| Compound | Space group | System | measured | Functional | Result |
|---|---|---|---|---|---|
| bismuth indium sulfide (Bi4In2S9) | P-3c1 | - | - | HSE06+D3 | enthalpy of formation -0.45 eV/atom |
| Ti2C | Fd-3m | - | - | r2SCAN with the coupling to phonons | linear specific heat coefficient at the r2SCAN level 3.22 mJ/(mol K²) |
| PdCd2Ga intermetallic | F-43m | - | - | r2SCAN, harmonic | minimum optical phonon frequency at q = 0 (r2SCAN, imaginary given as negative) 68 cm⁻¹; ω_max(Γ) (r2SCAN, no LO-TO splitting) 139 cm⁻¹; ω_min at cell-doubling q-points (r2SCAN, negative if imaginary) -49 cm⁻¹; r²SCAN minimum phonon frequency (negative if imaginary, otherwise set to 0) -49 cm⁻¹; highest r2SCAN phonon frequency 167 cm⁻¹ |
| ilmenite-type TlSbO3 | R-3 | - | - | HSE06 | calculated minimum vertical gap between the valence and conduction bands 3.51 eV |
| HfCuSiAs | P4/nmm | - | - | r2SCAN, with independent particles | imaginary refractive index k of the film at 365 nm 2.23; index of refraction of the film at 365 nm 3.29 |
| half-Heusler YPdSb | - | - | thermal conductivity = 2.4 W/(m K) (300 K, lattice part) | Boltzmann equation in r2SCAN | wave-like tunneling fraction of the lattice thermal conductivity at room temperature from the Boltzmann transport equation with r2SCAN 1.00 %; r2SCAN Boltzmann-transport lattice thermal conductivity anisotropy (highest/lowest direction) at room temperature 1.00; lattice contribution to the thermal conductivity along the least conducting axis at room temperature, calculated by solving the BTE with the r²SCAN functional 7.14 W/(m·K); average relative linewidth ⟨Γ/ω⟩ at room temperature from the r2SCAN phonon Boltzmann equation 0.60 %; isotropic average of the lattice thermal conductivity at room temperature at the r2SCAN level 7.14 W/(m·K) |
| kesterite Ag2ZnSiS4 | - | - | - | AMSET without the carriers' screening of phonons (r2SCAN's bands fitted to HSE06's, with spin-orbit coupling) | electron mobility at room temperature (AMSET) 192 cm²/Vs; (S²σ)_max (n-type, T = 300 K, AMSET) 2.8 μW/(cm K²); thermoelectric power from AMSET for 10¹⁹ electrons/cm³ at room temperature -132 μV/K; peak n-type ZT at room temperature with an assumed lattice thermal conductivity 0.08; electron mobility μ_e at room temperature along the second-highest-mobility axis (AMSET) 189 cm²/Vs; Fröhlich scattering rate for electrons in the pristine material at room temperature 30.9 per ps |
| cadmium manganese tin oxide (CdMnSnO4) | Imma | - | - | r2SCAN+U | net magnetic moment μ 0.00 μ_B/atom |
| CuIn3P2S2 | P-4m2 | - | - | r2SCAN+rVV10 | G 29 GPa; Young modulus 77 GPa |
| BaSr2Y2Cu2PtO10 | C2/m | - | - | r2SCAN+U | atomic volume 13.9 Å³ per atom |
| BaBi3 intermetallic | Pm-3m | (2 1 0)-oriented surface | - | r2SCAN+rVV10 | E_surf 0.56 J m⁻² |
| scandium platinum gallium germanide (Sc2Pt4GaGe) | Amm2 | - | - | r2SCAN | enthalpy of formation -1.08 eV/atom |
| tantalum tin carbide (Ta3SnC) | Cmcm | - | - | r2SCAN | bulk modulus 191 GPa |
| lanthanum nickel phosphide (LaNi2P2) | I4/mmm | - | volume = 15.47 Å³/atom (diffraction) | PBEsol, at 300 K with vibrations | PBEsol volume at room temperature including vibrational effects 15.15 Å³ per atom |
| NiV2O4(SeO3)2 | P-1 | - | - | the spin-polarised Bethe-Salpeter equation (on G0W0's levels from HSE06) | lowest d-d exciton energy (BSE) 0.97 eV |
| CuHgSI | Pna21 | - | CuHgSI (orthorhombic, low-temperature): density = 6.71 g/cm³ | r2SCAN | mass per unit volume 6.62 g/cm^3; formation energy ΔE_cp relative to the most competing phases 18 meV atom⁻¹; atomization energy per atom 2.43 eV/atom |
| Al2CS | R-3m | - | - | r2SCAN | atomic volume 15.9 Å³ per atom |
| Sc3AsS2 | P-3m1 | spin-orbit: if heavy | - | r2SCAN with the coupling to phonons | γ (r2SCAN, with SOC correction if any) 9.71 mJ/(mol K²) |
| Cr2SiO4 | Fddd | - | - | r2SCAN+rVV10 | enthalpy of formation -2.38 eV/atom |
| kesterite Cu2ZnGeS4 | I-4 | - | - | r2SCAN | G 38 GPa; Young modulus 98 GPa |
| SmRh | Pm-3m | (110) surface | - | r2SCAN | workfunction 3.38 eV |
| ferroelectric LiNbO3 | R3c | - | - | Meep, on r2SCAN with the gap of HSE06 | efficiency of one zone of a flat lens at a wavelength of 532 nm 40.9 % |
| HoRuSi | Pnma | - | - | r2SCAN | width of the photon-energy interval showing hyperbolic behaviour 0.00 eV; C* 3; L* value 73.9; a* (redness/greenness) 3; CIE 1976 colour parameter b* 2; lowest plasma energy ħω_p over all polarisations 2.06 eV |
| La2MgPtO6 | P21/c | - | - | HSE06 | enthalpy of formation -2.59 eV/atom |
| huntite-type TbGa3(BO3)4 | - | - | - | HSE06 | a-axis lattice thermal conductivity at room temperature (BTE, HSE06) 4.13 W/(m·K); lattice thermal conductivity along the b axis at room temperature from the Boltzmann transport equation with HSE06 4.13 W/(m·K); c-axis lattice thermal conductivity at room temperature from the Boltzmann transport equation with HSE06 5.84 W/(m·K); Λ_50 at room temperature (phonon BTE, HSE06) 10.5 nm; HSE06-BTE average κ_lat at room temperature with no isotope scattering 4.75 W/(m·K); four-phonon scattering fraction for heat-carrying phonons at room temperature (BTE, HSE06) 13.8 % |
| La4Co2Sn5 intermetallic | C2/m | - | - | r2SCAN | width of the photon-energy interval showing hyperbolic behaviour 0.00 eV; C* 2; L* value 75.5; a* (redness/greenness) 0.00; CIE 1976 colour parameter b* 2; lowest plasma energy ħω_p over all polarisations 0.72 eV |
| RbHS3 | P21 | - | - | r2SCAN+rVV10 | atomic volume 24.1 Å³ per atom |
| chalcopyrite AgGaTe2 | - | - | - | Meep, on r2SCAN with the gap of HSE06 | efficiency of one zone of a flat lens at a wavelength of 532 nm 10.2 % |
| BiAlTeO6 | P312 | - | - | r2SCAN | enthalpy of formation -1.83 eV/atom |
| Cu2HgSiTe3Se | Cm | (001) surface | - | r2SCAN | E_surf 0.30 J m⁻² |
| ordered Cd0.75Zn0.25Se | I-42m | (0 0 1)-oriented surface | - | r2SCAN+rVV10 | E_surf 0.62 J m⁻² |
| ordered ZnTe0.5Se0.5 | P-4m2 | temperature: 300, bands: hse06, carriers: electrons, doping: 19 | - | r2SCAN's bands fitted to HSE06's (with spin-orbit coupling) | electronic band gap used (HSE06 hybrid functional, spin-orbit effects included) 1.73 eV |